When K2InBiI6 in Fm-3m is calculated with PBEsol (remark: doubtful: the gap is so narrow that the bands may be crossed or inverted), the calculated E_g^dir is 0.035 eV.
When TaO2F (Pm-3m) at ambient pressure is measured, the optical gap is 4.1 eV (powder, diffuse reflectance). We ran revPBE on tetragonal TaO₂F in P4₂/mmc, No. 131 (at 3 GPa) and found that its calculated E_g^dir is 2.563 eV.
When rhombohedral ScAlO₃ in R-3, No. 148 is calculated with GW (G₀W₀@PBE), the calculated E_g^dir is 7.281 eV.
When SnSi5C6 in P3m1 is calculated with PBEsol, the calculated E_g^dir is 2.458 eV.
When trigonal TiSnSi₂O₈ in P3, No. 143 (at 1.5 GPa) is calculated with LDA, the calculated E_g^dir is 3.498 eV.
We ran PBE0@PBE on tetragonal Zr₅SiN₈ in I-4, No. 82 and found that its calculated E_g^dir is 3.255 eV.
We ran HSE03 on rhombohedral ordered Sc₀.₅In₀.₅N in R-3m, No. 166 (-2.25% uniaxial deformation along [0001], cell otherwise fixed) and found that its calculated E_g^dir is 3.729 eV.
In experiments on unstrained InSbSe3 (Pnma), the band gap is 0.92 eV (optical measurement). When rhombohedral InSbSe₃ in R3m, No. 160 (-0.75% equibiaxial strain in (0001)) is calculated with HSEsol, the calculated E_g^dir is 0.893 eV.
We ran B3LYP on monoclinic GeSi₂N₄ in Pm, No. 6 (at 10 GPa) and found that its calculated E_g^dir is 6.001 eV.
We ran RPBE on monoclinic Ti₂SnO₆ in C2, No. 5 (+2% (001) biaxial strain, out-of-plane dimension fixed) and found that its calculated E_g^dir is 3.717 eV.
We ran PBE0@PBE on Cs2RbBiF6 in Fm-3m and found that its calculated E_g^dir is 7.054 eV.
When unstrained SrTiO3 (cubic perovskite, Pm-3m) is measured, the smallest direct gap is 3.75 eV (Γ-Γ). We ran PBE on tausonite (SrTiO₃) (+2.25% uniaxial deformation along [111], cell otherwise fixed) and found that its calculated E_g^dir is 2.133 eV.
We ran HSE06@PBE on BaCdF2Cl2 in R-3m and found that its calculated E_g^dir is 5.409 eV.
We ran PBE0 on monoclinic GeSi₂ in C2/m, No. 12 (+3.6% [100] uniaxial strain) and found that its calculated E_g^dir is 2.117 eV.
Experimentally, SiC (cubic, F-43m) has a smallest direct gap of 6.0 eV (300 K). We ran HSE06 on 2H-SiC and found that its calculated E_g^dir is 5.074 eV.
Experiment gives Ga2AlN3 (alloy, P63mc) a band gap of 4.09 eV (film, photoluminescence peak). We ran HSE06@PBE on trigonal Ga₂AlN₃ in P3m1, No. 156 (-1% equibiaxial strain in (11-20)) and found that its calculated E_g^dir is 3.858 eV.
When hexagonal MoSeTe in P-6m2, No. 187 is calculated with GW (G₀W₀@PBEsol), the calculated E_g^dir is 1.034 eV.
We ran PBE on tetragonal Ba₆SiGeO₁₀ in I-42m, No. 121 and found that its calculated E_g^dir is 3.371 eV.
We ran optB88-vdW on ZnPbO2 in P4mm and found that its calculated E_g^dir is 2.014 eV.
When orthorhombic Si₂P₂O in Cmc2₁, No. 36 (-2% equibiaxial strain in (001)) is calculated with PBE, the calculated E_g^dir is 1.520 eV.
When trigonal YInGa₂O₆ in P-3m1, No. 164 (-1.5% equibiaxial strain in (0001)) is calculated with LDA, the calculated E_g^dir is 2.218 eV.
We ran HSE06@PBE on monoclinic Ga₅AlN₆ in Cm, No. 8 and found that its calculated E_g^dir is 3.283 eV.
We ran HSE06@PBE on tetragonal ordered Hf₀.₂₅Zr₀.₇₅O₂ in P-4m2, No. 115 (+3.6% [110]/[001] shear strain) and found that its calculated E_g^dir is 6.196 eV.
When trigonal ScCu₂InO₄ in P-3m1, No. 164 is calculated with GW (G₀W₀@PBE), the calculated E_g^dir is 2.234 eV.
We ran LDA on hexagonal ordered W₀.₂₅Mo₀.₇₅S₂ in P-6m2, No. 187 (in the unit cell of WMo₃Se₈) and found that its calculated E_g^dir is 1.100 eV.
When monoclinic ordered Mg₀.₅Zn₀.₅S in Cm, No. 8 (+1.2% equibiaxial strain in (001)) is calculated with HSE06@PBE, the calculated E_g^dir is 3.792 eV.
When rhombohedral BiScO₃ in R3c, No. 161 is calculated with WC, the calculated E_g^dir is 2.966 eV.
When trigonal Sn₃S₅Se in P3m1, No. 156 (-2.25% equibiaxial strain in (0001)) is calculated with PBEsol, the calculated E_g^dir is 1.128 eV.
We ran HSE06 on CsH2PO4 in P21 (-0.8% biaxial strain in the (001) plane) and found that its calculated E_g^dir is 7.298 eV.
We ran r2SCAN on cubic Cs₂AgSbBr₆ and found that its calculated E_g^dir is 2.211 eV.
Measurements on GaSe (R3m) find a band gap of 2.1 eV (Photoluminescence). When gamma-GaSe in R3m, No. 160 is calculated with PBE+D3(BJ), the calculated E_g^dir is 0.780 eV.
When Cs2AgInBr6 (Fm-3m) at ambient pressure is measured, the optical gap is 2.36 eV (powder, diffuse reflectance). When double perovskite Cs₂AgInBr₆ (at 4.5 GPa) is calculated with r2SCAN, the calculated E_g^dir is 0.459 eV.